DFT results

Task: estimate the BEEF-vdW result for rhombohedral Sb4S3 (No. 166) (-2% (0001) biaxial strain) (remark: doubtful: it relaxed to a cell whose proportions differ from the given one's by over 8%).
Answer: volume 29.7 Å^3/atom

Task: estimate the r2SCAN result for La12PdAuIn4 (P-62m) (-1.5% biaxial strain in the (0001) plane).
Answer: volume 31.8 Å^3/atom

Q: What does PET-OMat-S (machine-learned potential) give for tetragonal Ta4Ir (No. 87)?
A: The volume is 17.4 Å^3/atom.

Task: estimate the MACE-MPA-0 (machine-learned potential) result for triclinic NiAg2Cu2Ir2 (No. 1) (ordered, space group Cm, 82% unlike pairs).
Answer: volume 14.2 Å^3/atom

Task: estimate the PBEsol result for AgAlS2 (Pna21).
Answer: volume 20.7 Å^3/atom
As measured, AgAlS2 (P3m1) has a volume of 18.14 Å³/atom (diffraction).

Q: What does PET-OMat-S (machine-learned potential) give for rhombohedral Ti5Pt4NiGe5 (No. 160)?
A: The volume is 17.4 Å^3/atom.

Task: estimate the HISS result for tetragonal PdAg4Zn4 (No. 139).
Answer: volume 15.8 Å^3/atom

Q: What does MACE-MPA-0 (machine-learned potential) give for monoclinic Nb2Mo3 (No. 12)?
A: The volume is 16.6 Å^3/atom.

Q: What does PET-MAD-S 1.6 (machine-learned potential) give for rhombohedral Ga2ScB2N5 (No. 160)?
A: The volume is 9.7 Å^3/atom.

Q: What does PET-OMAD-S (machine-learned potential) give for MgZn3Hg2Te6 (C2) (-0.8% biaxial strain in the (001) plane)?
A: The volume is 30.8 Å^3/atom.

Q: What does r2SCAN+D3(BJ) give for A7 elemental phosphorus (No. 166) (ε_[1-100] = -0.5%, uniaxial)?
A: The volume is 15.4 Å^3/atom.
Experimentally, unstrained P (Cmce) has a volume of 19.03 Å³/atom (293 K, diffraction).

Q: What does SCAN give for cubic yttrium monobismuthide (YBi) (No. 221)?
A: The volume is 28.7 Å^3/atom.

Task: estimate the r2SCAN result for HfTaC2 (R-3m) (-1% biaxial strain in the (10-10) plane).
Answer: volume 11.5 Å^3/atom

Task: estimate the SevenNet-0 (machine-learned potential) result for hexagonal MnWP2 (No. 194).
Answer: volume 13.0 Å^3/atom

Task: estimate the PBEsol result for monoclinic NiPtAg4Cu10 (No. 6).
Answer: volume 13.0 Å^3/atom

Q: What does vdW-DF3-opt2 give for simple cubic arsenic?
A: The volume is 20.3 Å^3/atom.
In experiments on As (R-3m), the volume is 21.33 Å³/atom (78 K, diffraction).